## monoclinic GeNiPtSi (P2₁, no. 4), -0.75% uniaxial strain along [100]
PET-OMat-S (machine-learned potential) results
V/N: 14.4 Å³/atom

## orthorhombic MoSi₆W₂ (C222, no. 21)
optB88-vdW results
V/N: 13.8 Å³/atom

## fluorite-type NiSi₂
r2SCAN meta-GGA results
V/N: 13.0 Å³/atom
experiment: volume 13.17 Å³/atom (diffraction)

## orthorhombic GeO₄Si (C222₁, no. 20)
RPBE results
V/N: 15.0 Å³/atom

## LaAsO4 (I41/amd), at 16 GPa
DFT-LDA results
V/N: 13.2 Å³/atom

## WMoS4 (P-6m2), +3% biaxial strain in the (0001) plane
GFN1-xTB (tight binding) results
remark: doubtful: it relaxed to a cell whose proportions differ from the given one's by over 8%
V/N: 18.2 Å³/atom

## K2HgSnCl6 (P4/mmm)
MACE-MPA-0 (machine-learned potential) results
V/N: 32.2 Å³/atom

## B11 CuTi, -0.75% biaxial strain in the (110) plane
DFT (PBEsol) results
V/N: 13.7 Å³/atom
experiment: unstrained CuTi (P4/nmm): volume 14.22 Å³/atom (diffraction)

## Nb2O5 (I4/mmm)
DFT-LDA results
V/N: 18.6 Å³/atom
experiment: Nb2O5 (C2/c): volume 11.91 Å³/atom (diffraction)

## monoclinic NbP₂Ta (Cm, no. 8)
PET-OMat-S (machine-learned potential) results
V/N: 16.0 Å³/atom

## 4H-SZn
r2SCAN meta-GGA results
V/N: 19.6 Å³/atom
experiment: volume 19.81 Å³/atom (4-layer polytype, diffraction)

## chalcopyrite GaLiTe₂
PBEsol+D3 results
V/N: 28.6 Å³/atom

## trigonal N₄Sn₃ (P31c, no. 159)
MACE-MPA-0 (machine-learned potential) results
V/N: 17.3 Å³/atom

## rhombohedral Se₂Te₃Zn₅ (R3m, no. 160), -1% biaxial strain in the (10-10) plane
DFT (PBE) results
V/N: 26.8 Å³/atom

## TiFe (Pm-3m)
EAM (force field) results
V/N: 14.1 Å³/atom
experiment: volume 13.18 Å³/atom (diffraction)

## hexagonal C₃SiZr₄ (P6₃/mmc, no. 194)
DFT (PBEsol) results
V/N: 14.3 Å³/atom